Calculated properties

Hf2S2SeTe (P3m1) / rVV10 / shear modulus (Hill average) 21.42 GPa / Young's modulus (Hill average) 53.28 GPa / elastic constant C11 105.6 GPa / elastic constant C12 22.00 GPa / elastic constant C13 11.96 GPa / elastic constant C33 41.82 GPa
Na4ZnCdS4 (I222), (001) surface, 21.8 Å film / LDA / electron affinity 3.10 eV
TaWSe4 (P-6m2), As_Se defect (next to 3 W), under +0.5% of biaxial strain in the (0001) plane, 25% As / PBEsol / density of states within about 0.4 eV of the Fermi level 0.624 states/eV per atom
Ti2SiGe (C2/m), (100) surface, 8.9 Å film / WC / work function 3.76 eV
Hf2SSe2Te (P3m1), Cl_S defect, under +1.2% of biaxial strain in the (0001) plane (on the ordered crystal's own axes), 1 in 4 / PBE+D3(BJ) / lattice constant a 3.755 Å / lattice constant c 12.30 Å / mean distance from the doped site to its 3 nearest neighbours 2.698 Å / change in volume per atom 0.233 %
cubic perovskite rubidium cadmium fluoride, neutral V_Cd defect, 40-atom cell, from the pure elements / PBEsol / formation energy 6.48 eV
PtNiAl3 (Cm), Si_Al defect (next to 6 Al, 2 Ni and 3 Pt), under -0.5% of biaxial strain in the (11-20) plane, 1 in 18 / PBEsol / lattice constant a 7.081 Å / lattice constant b 4.113 Å / lattice constant c 5.015 Å / mean distance from the doped site to its 11 nearest neighbours 2.736 Å / change in volume per atom -0.209 %
GeSi7 (Cm), Al_Si defect (site 4 of 7), 2.38% Al / GFN1-xTB (tight binding) / theoretical gap between filled and empty levels 0.000 eV
PtCuSn2 (P-6m2) / PBEsol / density of states within about 0.4 eV of the Fermi level 0.368 states/eV per atom
Al3GaO6 (Cm) / PBEsol / formation energy -2.81 eV per atom
fluorite-type NbH2 (Fm-3m), neutral H vacancy, 48-atom cell / LDA / density of states within about 0.4 eV of the Fermi level 0.346 states/eV per atom
Mg2GeSiO6 (R3), neutral V_Ge defect, 40-atom cell / PBE / mean outward shift of the defect site's first shell of neighbours 0.201 Å / largest shift of a host atom 0.354 Å
tetragonal hafnia, (100) surface, 5.4 Å film / revPBE / ionization potential 4.85 eV
Hf2Ni3Si4 (Cmce), (110) surface, 4.8 Å film / r²SCAN / work function 4.43 eV
Hf2NbN3 (Immm), (001) surface, 9.5 Å film / PBEsol / work function 3.60 eV
AlB2N3 (I-4m2), (100) surface, 4.1 Å film / PBEsol / surface energy 2.64 J/m²
4H-germanium, (0001) surface, 20.0 Å film, hydrogen-capped / PBE / work function 4.28 eV
BaSn5 (P6/mmm), (11-20) surface, 5.3 Å film / PBEsol / surface energy 0.45 J/m²
Al6PAs2Sb3 (Pm), neutral Al vacancy (site 5 of 6), 48-atom cell, from the pure elements / PBEsol (remark: doubtful) / formation energy 1.82 eV
Ca2SbBr (P-6m2), (11-20) surface, 5.3 Å film / HSE06@PBE / electron affinity 2.46 eV
InAlSb2 (P3m1), (11-20) surface, 4.5 Å film / HSE06@PBE / ionization potential 5.48 eV
In6GaAlN8 (P3m1), neutral N_i defect, 32-atom cell / HSE06+D3(BJ) (remark: doubtful: the step to a band edge, which was taken from another method's bands, may not hold here) / theoretical gap between filled and empty levels 0.127 eV
LiSrSb (Pnma), (010) surface, 9.5 Å film / LDA / surface energy 0.77 J/m²
1T-tin diselenide, 2D sheet, 2 layers / HSEsol / electron affinity 5.29 eV [measured: SnSe2 (P-3m1): electron affinity 5.18 eV (n-type)]
lanthanum lutetium oxide (P21/m), (010) surface, 5.6 Å film / PBE / surface energy 1.13 J/m²
HfZrSe4 (P-3m1) / rev-vdW-DF2 / theoretical gap between filled and empty levels 0.152 eV
AuBi2, (111)-oriented slab, about 8 Å thick, with Sn for the outermost Bi / PBE (remark: doubtful) / density of states within about 0.2 eV of the Fermi level 0.301 states/eV per atom
AlB2-type yttrium diboride, (11-20) surface, 8.2 Å film / PBE / density of states within about 0.2 eV of the Fermi level 0.367 states/eV per atom
Ba2CaWO6 (I4/m) / r²SCAN / lattice constant a 5.937 Å / lattice constant c 8.464 Å [measured: a = 5.93, c = 8.397 Å (diffraction)]
thortveitite-type yttrium pyrosilicate, (110) surface, 5.4 Å film / HSE03 / ionization potential 7.07 eV
FeTeS (Pmn21), (100) surface, 5.4 Å film / optB86b-vdW (remark: doubtful) / work function 4.92 eV
Cd3SSeTe (Imm2), (100) surface, 8.9 Å film / PBE / electron affinity 4.28 eV